Calculated properties

Compound, Space group, System, Method, Remark, Result, measured
NbMo₃As₆, "Cm, no. 8", "neutral Nb-on-As antisite defect (Nb_As) (site 6 of 6), 30-atom cell, μi = μi(pure element)", HSE06, doubtful: it includes the strain energy of another functional's geometry, defect formation energy 2.16 eV, -
CeCu₂Si₂, "I4/mmm, no. 139", "(100) face, 4.0 Å slab", r2SCAN+D4, -, work function 3.85 eV, -
Ag2TiF6, P-31m, "Mn substituting for Ag, 1 in 6", LDA+U, -, total magnetic moment per cell 4.082 Bohr magnetons; highest spin magnetic moment among all atomic sites 4.676 Bohr magnetons, -
La₂Ir₄AlSn₃, "P-4m2, no. 115", "neutral Al-on-Sn antisite defect (Al_Sn) (4-fold site), cell size N_atoms = 30", r2SCAN+rVV10, -, N(E) within ~0.4 eV of EF 0.559 states/eV per atom, -
ZnSnPAs, "I2₁2₁2₁, no. 24", "Cd on the Zn site (Cd_Zn), substitution level 1/8", r2SCAN, -, a 5.775 Å; lattice constant b 5.804 Å; c 11.59 Å; average distance from the dopant site to its 4 nearest neighbors 2.572 Å; change in cell volume per atom 1.513 %, -
Ta2NbMoCo2, Fmm2, -, HSE06, -, theoretical electronic band gap 0.00 eV, -
HgO, "P3₂21, no. 154", "Cd on the Hg site (Cd_Hg), substitution level 1/12", rVV10, -, theoretical largest eigenvalue gap in the neighborhood of the Fermi level 0.849 eV; theoretical E_gap (HOMO-LUMO) 0.849 eV, undoped HgO (Pnma): band gap 1.9 eV (powder)
HfTiGe, "I4/mmm, no. 139", -, optPBE-vdW, -, N(E) within ~0.2 eV of EF 0.917 states/eV per atom, -
Mo₂VSnS₈, "P3m1, no. 156", "Bi on the Mo site (Bi_Mo) (site 1 of 2), substitution level 1/6", HSE06, doubtful: it includes the strain energy of another functional's geometry, ΔE_sub 4.90 eV, -
CeNiAs, "P-6m2, no. 187", -, vdW-DF-cx, -, N(E) within ~0.4 eV of EF 2.721 states/eV per atom; spin polarization ratio near the Fermi energy 41.73 %; highest spin magnetic moment among all atomic sites 0.504 Bohr magnetons, -
CoAg₂Cu, "R3m, no. 160", -, EAM (force field), -, min. optical phonon freq. at Γ (imag. as negative) 58.47 cm-1, -
Y₆PdBi₂, "P-62m, no. 189", "(10-10) face, 21.7 Å slab", r2SCAN+D3(BJ)-ATM, -, work function 3.05 eV, -
Ti2Ru3Ga, P-3m1, "neutral Ti-on-Ru antisite (next to 1 Ga, 6 Ru and 7 Ti), 36-atom cell", r2SCAN, -, largest host-atom relaxation distance 0.125 Å, -
BaBePH, "P3m1, no. 156", -, HSE06, -, a 4.003 Å; c 4.940 Å; ρ 4.320 g/cm³; average nearest-neighbor distance ⟨dNN⟩ 1.920 Å; average distance between P and its 3 nearest neighbours 2.341 Å, -
Zr₂Fe₃Si, "P6₃/mmc, no. 194", "(10-10) face, 4.3 Å slab", r2SCAN+rVV10, -, work function 3.80 eV, -
Mg6InSn, P4/mmm, "Tl substituting for In, 1 in 8", LDA, doubtful: it includes the strain energy of another functional's geometry, ΔE_sub 0.12 eV, -
Ta₆MoC₇, "C2/m, no. 12", "Hf on the Ta site (Hf_Ta) (site 1 of 3), substitution level 1/18", r2SCAN, -, N(E) within ~0.4 eV of EF 0.320 states/eV per atom, -
Rb₂TiF₅, "Immm, no. 71", "(010) face, 15.8 Å slab", MACE-MPA-0 (machine-learned potential), -, specific surface energy 0.42 J/m², -
BaScIrO₆, "P312, no. 149", "(11-20) face, 10.6 Å slab", r2SCAN+rVV10, -, EA 4.96 eV, -
chalcopyrite CuAlS2, I-42d, "Hg substituting for Cu, 6.25% Hg", SOGGA, "doubtful: the moment doesn't fit the electron count, so bands are partly filled on this k-mesh", total magnetic moment per cell 0.749 Bohr magnetons; highest spin magnetic moment among all atomic sites 0.209 Bohr magnetons, -
CdAs₂, "P2₁/c, no. 14", "(001) face, 12.3 Å slab", HSEsol, -, ionisation energy 5.31 eV, -
β-Li₃TaO₄, "C2/c, no. 15", -, HSE06, doubtful: it includes the strain energy of another functional's geometry, heat of formation -2.61 eV per atom, -
MoRuAl₄, "Cmmm, no. 65", "(100) face, 4.5 Å slab", PBEsol, -, specific surface energy 1.82 J/m², -
Ba₄AsBr₅, "Immm, no. 71", "(100) face, 9.7 Å slab", LDA, doubtful: it includes the strain energy of another functional's geometry, specific surface energy 0.51 J/m², -
GdB₄, "P4/mbm, no. 127", -, PBEsol, -, a 7.091 Å; c 4.012 Å, "a = 7.144, c = 4.048 Å (tetragonal)"
K2TeBr4I2, C2/m, -, HSE06, -, "a 13.68 Å; lattice constant b 7.802 Å; c 8.023 Å; ρ 3.638 g/cm³; average nearest-neighbor distance ⟨dNN⟩ 2.922 Å; ∠(a, c) of the conventional cell 123.8 degrees", -
CoCuInBi, "Pmc2₁, no. 26", "(010) face, 5.5 Å slab", PET-OMat-S (machine-learned potential), -, specific surface energy 0.41 J/m², -
SrAgBi, "P6₃mc, no. 186", "(11-20) face, 7.3 Å slab", HISS, -, theoretical electronic band gap 0.47 eV, -
Pt₅In, "C2/m, no. 12", "(010) face, 8.5 Å slab", HSE06, doubtful: it includes the strain energy of another functional's geometry, specific surface energy 1.98 J/m², -
PtNiCu₂Al₆, "Cm, no. 8", -, PET-OMat-S (machine-learned potential), -, polycrystalline shear modulus in the Voigt-Reuss-Hill approximation 69.97 GPa; modulus of elasticity (Hill average) 175.8 GPa; Poisson's ratio νH in the Hill approximation 0.256; polycrystalline longitudinal elastic wave velocity vl 5.960 km s⁻¹; transverse sound velocity vt of the polycrystalline aggregate 3.413 km s⁻¹; θD from the mean sound velocity 457.7 K, -
MnAu₃, -, "(100) slab, ~8 Å thick", r2SCAN, doubtful, N(E) within ~0.2 eV of EF 0.411 states/eV per atom, -
MgMoO₄, "C2/c, no. 15", "N on the O site (N_O) (2-fold site), substitution level 1/24", rVV10, -, total magnetic moment per cell 1 Bohr magnetons; highest spin magnetic moment among all atomic sites 0.520 Bohr magnetons, -